DFT results

We ran r2SCAN+D3(BJ)-ATM on the (010) facet of yttrium hafnium nitride (Y5HfN6) (C2/m, No. 12) (5.1 Å film) and found that its WF is 2.26 eV.
When the (001) facet of intermetallic VCuAl (P4/nmm, No. 129) (8.4 Å film) is calculated with HSE06 (remark: doubtful), the WF is 4.46 eV.
When the (110) facet of intermetallic TaPt (P4/nmm, No. 129) (14.2 Å film) is calculated with HSE12s, the WF is 4.82 eV.
We ran PBEsol on the (101) surface of Sc2HfIn3 (P4/mmm) (6.1 Å film) and found that its WF is 3.69 eV.
When the (100) facet of intermetallic MgTiIrPt (I-4m2, No. 119) (10.3 Å film) is calculated with HSE06, the WF is 4.51 eV.
When the (101) facet of intermetallic Mg2Pt (I4/mcm, No. 140) (14.7 Å film) is calculated with rMS-RPBEl, the WF is 3.74 eV.
When the (100) facet of intermetallic Ir3Zn (I4/mmm, No. 139) (3.8 Å film) is calculated with vdW-DF3-opt2, the WF is 5.21 eV.
We ran r²SCAN on the (10-10) facet of europium (P6_3/mmc, No. 194) (9.9 Å film) and found that its WF is 2.95 eV. As measured, Eu (bcc, Im-3m) has a work function of 2.5 eV (photoemission).